First-principles data

| compound | symmetry | case | method | remark | result | observed |
|---|---|---|---|---|---|---|
| Al₃P₂As | Imm2 | - | rVV10 | doubtful | electron effective mass 0.33 m_e | - |
| GaAsO₄ | Cmmm | - | BLYP | doubtful | mean electronic relative permittivity 4.405; long-wavelength refractive index (mean over directions) 2.099 | - |
| LiRhF₄ | Cmmm | - | r2SCAN meta-GGA | - | lowest optical phonon at the zone centre (negative if imaginary) 57.71 cm⁻¹ | - |
| Fe3Pt3Sb2As | P-6 | on the lattice of Fe3Ni3Sb2As | PET-OMat-S (machine-learned potential) | without LO-TO splitting | highest zone-center phonon 355 cm-1 | - |
| RaAg₂Cl₆ | Immm | - | GGA-PBEsol | - | lowest optical phonon at the zone centre (negative if imaginary) 42.23 cm⁻¹ | - |
| Y₂ScRh₃Ni₆ | C2/m | - | optB86b-vdW | - | magnetic moment 0.19 μB/atom | - |
| wurtzite ZnO | P6₃mc | - | rigid-ion Morse (force field) | - | volume 11.6 Å³/atom | volume = 11.80 Å³/atom (diffraction) |
| Ta₂NbPt | P4/mmm | - | PET-OMat-S (machine-learned potential) | - | volume 17.4 Å³/atom | - |
| W₂Rh | Fd3̄m | at the lattice parameters of Cr₂Rh | SevenNet-l3i5 (machine-learned potential) | - | lowest optical phonon at the zone centre (negative if imaginary) -98.82 cm⁻¹ | - |
| Al₅NP₄ | Imm2 | - | DFT-LDA | - | hole mass (harmonic mean over directions) 0.428 m_e | - |
| Zr3Rh2In3 | P-62m | - | TM | - | volume 19.7 Å³/atom | - |
| CsCoS₂ | Immm | - | HSE06 hybrid DFT | doubtful | theoretical band gap 1.03 eV | - |
| Al₄P₃As | P4̄m2 | +2% (001) biaxial strain | HSE06 hybrid DFT | - | theoretical smallest direct gap 2.023 eV; energy relative to the unstrained cell 6.720 meV/atom; mean in-plane stress, positive in tension 2.540 GPa | - |
| Al₄SiGe₃P₄ | Cm | -2% (001) biaxial strain | GGA-PBEsol | - | energy relative to the unstrained cell 9.343 meV/atom; mean in-plane stress, positive in tension -3.623 GPa | - |
| CuAu2AsSe4 | I-42m | - | GGA-PBEsol | - | density of states within about 0.4 eV of the Fermi level 0.507 states/eV per atom; shear modulus (Hill average) 12.28 GPa; Young's modulus (Hill average) 34.81 GPa; elastic constant C11 78.37 GPa; elastic constant C12 60.30 GPa; elastic constant C13 67.32 GPa | - |
| 2H-WSe2 | P63/mmc | - | rVV10 | - | lowest optical phonon at the zone centre (negative if imaginary) 20.92 cm⁻¹; mean lattice thermal conductivity at 300 K 30.71 W/(m K); lattice thermal conductivity across the c axis at 300 K 44.60 W/(m K); mean lattice thermal conductivity at 300 K with a single isotope of each element 32.82 W/(m K) | thermal conductivity = 2 W/(m K) (along c, bulk), thermal conductivity = 40 W/(m K) (in the basal plane, 295 K, time-domain thermoreflectance) |
| BaZnGa₂Al | I4̄m2 | - | optPBE-vdW | - | formation energy -0.42 eV/atom | - |
| Sr₂As₂O₂TeSe₂ | C2/m | - | HSE06 hybrid DFT | - | theoretical band gap 1.18 eV | - |
| Ba₂Sb₂S₅ | P2₁/c | - | TASK | - | theoretical band gap 2.33 eV | - |
| CaTiIr₂Ge | I4̄m2 | - | GGA-PBEsol | - | bulk modulus 143 GPa | - |
| Ge₃PbC₄ | Pm | - | GGA-PBEsol | - | formation energy 0.88 eV/atom | - |
| Ge₂SSe₃ | Cm | -1.2% (001) biaxial strain | r2SCANh | - | theoretical band gap 1.98 eV | - |
| Mg₂CoAg | P4/mmm | at the lattice parameters of Mg₂PtAg | DFT-LDA | - | density of states within about 0.2 eV of the Fermi level 0.796 states/eV per atom; spin polarisation near the Fermi level -26.20 %; largest spin moment on one atom 0.165 μB | - |
| Si2Se3S | P21 | - | DFT-LDA | - | theoretical band gap 2.02 eV | - |
| AlCu | P6/mmm | +2.4% uniaxial strain along [1-100] | WC | - | theoretical band gap 0.00 eV | unstrained AlCu (C2/m): band gap = 0 eV (metallic, no gap) |
| In₅As₄Sb | I4̄ | +3.6% shear, axes [001] and [110] | PET-OMat-S (machine-learned potential) | - | energy relative to the unstrained cell 3.997 meV/atom; shear stress 1.142 GPa | - |
| AgTlSe₂ | R3̄m | -1.2% (112̄0) biaxial strain | mBEEF | - | volume 23.2 Å³/atom | unstrained AgTlSe2 (P-31m): volume = 28.01 Å³/atom (diffraction) |
| Ti3V2CrN6 | C2/m | - | GGA-PBEsol | - | energy of mixing from TiCrN2 and TiVN2 in the R-3m structure 10.05 meV/atom; Poisson's ratio (Hill average) 0.247; longitudinal speed of sound in a polycrystal 9.674 km/s; transverse speed of sound in a polycrystal 5.604 km/s; elastic Debye temperature 895.7 K | - |
| Sc₃GeTe₂ | P3̄m1 | - | rMS-RPBEl | - | volume 24.4 Å³/atom | - |
| Ba2AuN | R3m | - | r2SCAN meta-GGA | - | density 7.181 g/cm³; mean distance to the nearest neighbour 2.928 Å; lattice constant a 4.045 Å; lattice constant c 23.77 Å; mean distance from the Ba site to its 3 nearest neighbours 2.773 Å | - |
| Mg₃ZnIn₂ | P4/mmm | - | PET-OMat-S (machine-learned potential) | doubtful: it relaxed to a cell whose proportions differ from the given one's by over 8% | elastic constant C44 11.29 GPa; Poisson's ratio (Hill average) 0.398; longitudinal speed of sound in a polycrystal 3.364 km/s; transverse speed of sound in a polycrystal 1.387 km/s; elastic Debye temperature 167.6 K | - |
| InSbF6 | C2/m | +2.25% shear strain between [100] and [010] | HSE06+BSE | - | binding energy of the lowest direct exciton 0.955 eV; energy of the lowest bright exciton 3.926 eV; refractive index at 589 nm with excitons 1.839 | - |